Computed values

| formula | symmetry | system | theory | remark | result | experiment |
|---|---|---|---|---|---|---|
| Ba2TiPbO6 | #123 | - | MACE-MPA-0+D3(BJ) (machine-learned potential) | - | lowest optical phonon frequency at Γ (imaginary shown as negative) -311.0 cm-1 | - |
| Ni4AgCuSn2 | R-3m | +2.4% uniaxial strain along [1-100] | DFT-PBE | - | DOS within ~0.2 eV of E_F 0.591 states/eV per atom; strain energy 0.898 meV per atom; uniaxial stress σ (positive in tension) 0.442 GPa | - |
| MnFe2CoNi8 | P4/mmm | -4.5% uniaxial strain along [001], other dimensions held | DFT-PBE | - | DOS within ~0.4 eV of E_F 0.872 states/eV per atom; spin polarisation near the Fermi level -37.56 %; largest local spin magnetic moment μ_spin 2.977 μB; strain energy 22.30 meV per atom; uniaxial stress σ (positive in tension) -14.06 GPa | - |
| Sr2BiTaO6 | #148 | +1% equibiaxial strain in (0001) | DFT-PBEsol | without LO-TO splitting | highest phonon wavenumber at q = 0 (without LO–TO splitting) 743 cm-1 | - |
| cadmium osmate | #227 | - | DFT (r2SCAN) | - | atomic volume 12.1 Å^3/atom | - |
| Al4P3As | R-3m | - | SevenNet-0 (machine-learned potential) | - | atomic volume 16.7 Å^3/atom | - |
| FeAsS | P21/c | -1.5% biaxial strain in the (100) plane | HSEsol | doubtful | calculated min. direct gap 1.703 eV | unstrained FeAsS (P21/c): band gap = 0.78 eV |
| Li2RhAl | F-43m | on the lattice of Li2RhGa | DFT-PBEsol | - | DOS within ~0.2 eV of E_F 0.325 states/eV per atom; Fermi velocity averaged over the Fermi surface 7.930 10⁵ m/s; Drude plasma energy ħω_p averaged over directions 6.611 eV; mean ρ_0 × λ over crystal directions 9.450 10⁻¹⁶ Ω m² | - |
| HfSnS4 | #15 | - | SCAN | doubtful: it includes the strain energy of another functional's geometry | energy per atom referenced to the I-4m2 atomic arrangement -18.00 meV per atom | - |
| ordered PbHf0.5Ti0.5O3 | #99 | - | MACE-MPA-0 (machine-learned potential) | - | formation energy from the elements -2.60 eV/atom | - |
| ordered In0.5Ga0.5N | #8 | uniaxially strained by -1.5% along [100] | HSE06@PBE | - | calculated min. direct gap 1.274 eV | In0.5Ga0.5N (alloy, wurtzite, P63mc): band gap = 1.75 eV (film, 295 K, optical absorption) |
| MgCd2Zn3Se6 | #157 | - | DFT (LDA) | - | a-axis lattice constant 7.021 Å; unit cell dimension c 6.728 Å; mass density 5.314 g/cm^3; average nearest-neighbor distance 2.455 Å; shortest Cd–X distance (X in the first shell) 2.567 Å; longest Cd–X distance (X = first-shell neighbor) 2.595 Å | - |
| L12 ZrIr3 | Pm-3m | +1% biaxial strain in the (001) plane | MACE-MPA-0 (machine-learned potential) | - | lowest optical phonon frequency at Γ (imaginary shown as negative) 95.24 cm-1 | - |
| iridium | - | - | DFT-PBE | - | B_0 350 GPa | bulk modulus = 326 GPa (powder, synchrotron XRD in diamond anvil cell) |
| W7Fe6B8 | #10 | - | DFT-PBE | - | formation energy from the elements -0.32 eV/atom | - |
| MnP-type nickel monogermanide | - | - | DFT-PBEsol | - | longest Ge–X distance (X = first-shell neighbor) 2.486 Å | - |